- Fe3PtPd4Ni4 in #6: PBE unit cell dimension a 5.371 Å, lattice constant b 3.689 Å, c 8.439 Å, β angle of the conventional unit cell 108.3 degrees
- ellisite (Tl3AsS3) in R3m: PBE unit cell dimension a 9.871 Å, c 7.253 Å, crystallographic density Dx 6.383 g/cm³, average nearest-neighbor distance ⟨dNN⟩ 2.617 Å, mean bond length at the As site for 3-fold coordination 2.284 Å [expt.: a = 9.571, c = 6.989 Å (ellisite, hexagonal axes, X-ray diffraction), density 7.04 g/cm³ (ellisite, X-ray density, X-ray diffraction)]
- Li4BaP2 in #141: PBEsol unit cell dimension a 4.611 Å, c 32.25 Å, crystallographic density Dx 2.200 g/cm³, average nearest-neighbor distance ⟨dNN⟩ 2.499 Å, minimum atomic pair distance r_min 2.318 Å
- K4HgP2 in #166: PBE unit cell dimension a 5.700 Å, c 27.29 Å [expt.: a = 5.671, c = 26.977 Å (diffraction)]
- K2TaNbO6 in #5, Cl_O (site 1 of 5), substituted fraction x = 1/18: PBEsol unit cell dimension a 8.360 Å, lattice constant b 7.937 Å, c 3.970 Å, mean distance between the dopant and its 2 nearest neighbours 2.462 Å, change in average atomic volume 3.467 %
- CrNbO4 in I41md: PBE unit cell dimension a 6.646 Å, c 6.013 Å, crystallographic density Dx 5.224 g/cm³, average nearest-neighbor distance ⟨dNN⟩ 1.946 Å, minimum atomic pair distance r_min 1.926 Å
- 8H-ZnS in P63mc: PBE unit cell dimension a 3.849 Å, c 25.18 Å [expt.: a = 3.82, c = 24.96 Å (8H)]
- wolframite indium orthotantalate: PBEsol unit cell dimension a 4.841 Å, lattice constant b 5.808 Å, c 5.169 Å, crystallographic density Dx 8.223 g/cm³, average nearest-neighbor distance ⟨dNN⟩ 1.967 Å, β angle of the conventional unit cell 91.27 degrees [expt.: a = 4.832 Å (powder XRD, on the paper's own axes)]
- γ-trisilicon tetranitride, C_N, 3.12% C substitution: PBEsol unit cell dimension a 7.762 Å, mean distance between the dopant and its 4 nearest neighbours 1.891 Å, change in average atomic volume 0.602 %
- InAlO3 in #160, Ge_In, 14.3% Ge substitution: r2SCAN unit cell dimension a 3.228 Å, c 17.92 Å, mean distance between the dopant and its 6 nearest neighbours 1.978 Å, change in average atomic volume -1.015 %
- HfTiN2 in #187: PBEsol unit cell dimension a 3.030 Å, c 5.229 Å
- SrHfZn4Sb4 in P2/m, In substituting for Zn (7-fold site), 25% In: PBEsol unit cell dimension a 6.867 Å, lattice constant b 5.037 Å, c 7.001 Å, mean distance between the dopant and its 7 nearest neighbours 3.021 Å, change in average atomic volume 4.873 %
- WSSe in #187, Nb_W (next to 6 S), substituted fraction x = 1/8: PBE+D3(BJ) unit cell dimension a 3.238 Å, c 12.31 Å, mean distance between the dopant and its 6 nearest neighbours 2.450 Å, change in average atomic volume 0.384 %
- FePdSi4 in #166, Ni_Pd, substituted fraction x = 1/4: r2SCAN unit cell dimension a 3.861 Å, c 19.09 Å, mean distance between the dopant and its 8 nearest neighbours 2.343 Å, change in average atomic volume -3.288 %
- YSc2AlN4 in #8, O_N (next to 1 Al, 4 Sc and 1 Y), substituted fraction x = 1/16: r2SCAN unit cell dimension a 10.52 Å, lattice constant b 3.160 Å, c 5.622 Å, mean distance between the dopant and its 6 nearest neighbours 2.315 Å, change in average atomic volume -0.662 %
- SnBiSbSe4, Ge_Bi in a sheet, substituted fraction x = 1/4: r2SCAN unit cell dimension a 4.104 Å, thickness t measured between outermost atomic centres 10.48 Å, mean distance between the dopant and its 6 nearest neighbours 2.899 Å, areal strain based on area per atom -1.475 %
- indium metal (In) in #166: PBE unit cell dimension a 3.538 Å, c 7.585 Å, crystallographic density Dx 6.956 g/cm³, average nearest-neighbor distance ⟨dNN⟩ 3.250 Å, minimum atomic pair distance r_min 3.250 Å [expt.: In (I4/mmm): density 7.36 g/cm³ (273 K)]
- HfTiGa4 in I-4m2, In substituting for Ga (next to 6 Ga, 2 Hf and 4 Ti), 1 in 16: PBEsol unit cell dimension a 3.976 Å, c 24.79 Å, mean distance between the dopant and its 12 nearest neighbours 2.875 Å, change in average atomic volume 1.814 %
- Cd2InVAs4 in #82, Au_Cd (site 2 of 2), substituted fraction x = 1/8: PBE unit cell dimension a 6.056 Å, c 11.77 Å, mean distance between the dopant and its 4 nearest neighbours 2.580 Å, change in average atomic volume -0.943 %
- BeZnO2 in #31: PBEsol unit cell dimension a 2.901 Å, lattice constant b 5.347 Å, c 4.673 Å, crystallographic density Dx 4.875 g/cm³, average nearest-neighbor distance ⟨dNN⟩ 1.719 Å, mean bond length at the Zn site for 4-fold coordination 1.958 Å
- CaIn2 in P63/mmc, under -2.4% of biaxial strain in the (0001) plane: PBEsol unit cell dimension a 4.742 Å, c 7.724 Å [expt.: unstrained CaIn2 (CaIn2 type, P63/mmc): a = 4.895, c = 7.75 Å]
- CuPt-ordered InGaSb2, Pb_In, substituted fraction x = 1/7: r2SCAN unit cell dimension a 4.516 Å, c 22.18 Å, mean distance between the dopant and its 4 nearest neighbours 2.914 Å, change in average atomic volume 1.688 %
- KFeSe2 in #15: r2SCAN unit cell dimension a 7.357 Å, lattice constant b 11.78 Å, c 5.666 Å
- half-Heusler ZrCoSb: r2SCAN unit cell dimension a 6.065 Å [expt.: a = 6.068 Å (MgAgAs type (half-Heusler))]
- In2CO in #156: PBE unit cell dimension a 3.701 Å, c 5.751 Å
- ScInN2 in #156, C_N (next to 3 In and 1 Sc), doped at 1 in 18, biaxially strained by +3.6% in the (0001) plane: PBE unit cell dimension a 3.694 Å, c 5.235 Å, mean distance between the dopant and its 4 nearest neighbours 2.211 Å, change in average atomic volume 0.370 %
- SnSi7 in #8: PBEsol unit cell dimension a 14.61 Å, lattice constant b 3.923 Å, c 6.787 Å, crystallographic density Dx 3.034 g/cm³, average nearest-neighbor distance ⟨dNN⟩ 2.377 Å, mean bond length at the Sn site for 4-fold coordination 2.525 Å
- BaSrF4 in R-3m: PBE unit cell dimension a 4.297 Å, c 21.00 Å, crystallographic density Dx 4.465 g/cm³, average nearest-neighbor distance ⟨dNN⟩ 2.573 Å, minimum atomic pair distance r_min 2.522 Å
- CdSe, (10-10) film, about 15 Å thick: PBEsol unit cell dimension a 4.296 Å, lattice constant b 7.013 Å, average nearest-neighbor distance ⟨dNN⟩ 2.600 Å, thickness t measured between outermost atomic centres 13.00 Å
- InGaN2 in #26: PBE unit cell dimension a 3.382 Å, lattice constant b 5.914 Å, c 5.515 Å, crystallographic density Dx 6.399 g/cm³, average nearest-neighbor distance ⟨dNN⟩ 2.023 Å, minimum atomic pair distance r_min 1.964 Å
- MoSTe, nanosheet: r2SCAN unit cell dimension a 3.367 Å, average nearest-neighbor distance ⟨dNN⟩ 2.525 Å, thickness t measured between outermost atomic centres 3.351 Å, mean bond length at the Mo site for 6-fold coordination 2.571 Å
- WO3 in P4/nmm: PBEsol unit cell dimension a 5.338 Å, c 3.914 Å [expt.: a = 5.25, c = 3.915 Å (tetragonal, above 700 °C)]